Calculated properties

[PBE] tetragonal WVO4 (I-4m2), on the lattice of TiVO4: magnetization M = 0.41 μB/atom
[LDA] orthorhombic YBa2Cu3O7 (Pmmm), -4.5% biaxial strain in the (010) plane: density of electronic states g(E) within roughly 0.4 eV on either side of the Fermi level = 0.364 states/eV per atom
[PBE] La5FePb3 (P63/mcm): magnetization M = 0.00 μB/atom
[LAK] monoclinic ZrPt3Si3Ge (Pm), -2% biaxial strain in the (001) plane: density of electronic states g(E) within roughly 0.2 eV on either side of the Fermi level = 0.434 states/eV per atom
[r2SCAN] orthorhombic GaAlO3 (Pmn21), -1% biaxial strain in the (001) plane: calculated direct band gap = 3.137 eV; vs expt.: GaAlO3 (alloy, R-3c): band gap 6.45 eV (film, XPS energy-loss onset)
[PET-OMat-S (machine-learned potential)] MgPtAs2 (R3m): C11 = 67.81 GPa, C12 = 88.44 GPa, C13 = 49.80 GPa, C33 = 56.09 GPa, C44 = -12.08 GPa
[PBE] orthorhombic calcium hafnate (Pnma), +0.5% biaxial strain in the (100) plane: orientationally averaged effective hole mass (harmonic average) = 0.881 m₀
[PBE+D3(BJ)] orthorhombic indium oxybromide (Pmmn), +4.5% uniaxial strain along [010]: calculated electronic band gap = 1.87 eV
[PBE+D3(BJ)] trigonal Pt2SSe2Te (P3m1): density of electronic states g(E) within roughly 0.2 eV on either side of the Fermi level = 0.528 states/eV per atom
[PBEsol] orthorhombic CdMg3STe3 (Pmm2): orientationally averaged effective hole mass (harmonic average) = 0.535 m₀
[PBEsol] orthorhombic FeCo3 (Cmmm): density of electronic states g(E) within roughly 0.2 eV on either side of the Fermi level = 1.057 states/eV per atom, Fermi-surface average of v_F = 2.917 10⁵ m/s, degree of spin polarisation around E_F = -55.71 %, maximum site-projected spin moment = 2.437 μ_B
[PET-OMat-S (machine-learned potential)] PtPd3CuAl3 (P4mm): wavenumber of the lowest-lying optical phonon at the Brillouin zone centre (negative if imaginary) = 63.64 cm⁻¹
[PBEsol] Li2TaNbO6 (R3), -1% biaxial strain in the (0001) plane (remark: doubtful): electron effective mass m* = 3.12 m₀
[PBEsol] trigonal TiSi3O8 (P3m1), +3% biaxial strain in the (10-10) plane (remark: doubtful): electron effective mass m* = 5.12 m₀
[MACE-MPA-0 (machine-learned potential)] Zn6S3SeTe2 (Pmm2) (remark: without LO-TO splitting): maximum zone-center phonon frequency (no LO-TO splitting) = 274 cm⁻¹
[PBEsol] monoclinic Hf2Sn2S7Se (Cm), +1% uniaxial strain along [001]: calculated direct band gap = 0.155 eV
[PET-OMat-S (machine-learned potential)] rhombohedral TiRuO3 (R3c) (remark: doubtful: it relaxed to a cell whose proportions differ from the given one's by over 8%): wavenumber of the lowest-lying optical phonon at the Brillouin zone centre (negative if imaginary) = 108.4 cm⁻¹
[PBE] tetragonal PbAs2Sb2O9 (I4/mmm): atomic volume = 15.4 Å³/atom
[MACE-MPA-0 (machine-learned potential)] trigonal Cu2ZnSnO4 (P-3m1): polycrystalline shear modulus in the Voigt-Reuss-Hill approximation = 30.50 GPa, VRH-averaged elastic modulus E = 83.99 GPa, C11 = 141.7 GPa, C12 = 73.71 GPa, C13 = 91.03 GPa, C33 = 293.9 GPa
[PBEsol] Cu2GaInO4 (P-3m1): wavenumber of the lowest-lying optical phonon at the Brillouin zone centre (negative if imaginary) = 41.25 cm⁻¹
[PBE+D3(BJ)] rhombohedral Sb3InS3Se3 (R3m): atomic volume = 24.6 Å³/atom
[PBE] tetragonal Li2Zn (I4/mmm) (remark: doubtful): average nearest-neighbor distance ⟨d_NN⟩ = 2.787 Å
[PBEsol] L12 trinickel silicide, +2.4% biaxial strain in the (111) plane: cell length a = 3.499 Å, mass density = 7.920 g/cm³, average nearest-neighbor distance ⟨d_NN⟩ = 2.442 Å, shortest Ni nearest-neighbour distance = 2.442 Å, largest Ni–ligand distance in the first coordination shell = 2.506 Å, lattice strain Δd/d_0 of the (111) planes = -1.514 %; vs expt.: unstrained Ni3Si (Pm-3m): density 7.91 g/cm³ (X-ray); unstrained Ni3Si (L1_2, Pm-3m): a = 3.5 Å
[PBE+D3(BJ)] orthorhombic ScB3N4 (Pmm2), on the lattice of AlB3N4: average nearest-neighbor distance ⟨d_NN⟩ = 1.490 Å, average of the 3 shortest interatomic distances from the Sc site = 1.758 Å
[PBEsol] tetragonal Cu2SiO4 (I41/amd), -1.5% uniaxial strain along [001]: magnetization M = 0.26 μB/atom
[PBEsol] orthorhombic HfTiW2Mo2 (Imm2): density of electronic states g(E) within roughly 0.2 eV on either side of the Fermi level = 0.489 states/eV per atom
[PET-MAD-S 1.6 (machine-learned potential)] trigonal Cr3TaCN3 (P3m1), +0.8% uniaxial strain along [0001] (remark: without LO-TO splitting): maximum zone-center phonon frequency (no LO-TO splitting) = 713 cm⁻¹
[LDA] cubic titanium dihydride (Fm-3m), on the lattice of ZrH2: density of electronic states g(E) within roughly 0.2 eV on either side of the Fermi level = 0.765 states/eV per atom, Fermi-surface average of v_F = 1.606 10⁵ m/s
[LDA] tetragonal ZrBrCl (P4/nmm): density of electronic states g(E) within roughly 0.2 eV on either side of the Fermi level = 1.220 states/eV per atom
[PBE] hexagonal hafnium mononitride (P63/mmc), started as P63/mmc: density of electronic states g(E) within roughly 0.2 eV on either side of the Fermi level = 0.240 states/eV per atom, Fermi-surface average of v_F = 7.286 10⁵ m/s
[GFN1-xTB (tight binding)] InGa2PAs2 (P3m1), -1.2% uniaxial strain along [1-100]: atomic volume = 24.0 Å³/atom
[r2SCAN] hexagonal cadmium telluride (P63mc): calculated electronic band gap = 1.23 eV; vs expt.: CdTe (hexagonal, P63mc): optical gap 1.41 eV (SILAR-grown polycrystalline film, 272 nm thick, grain size about 22 nm)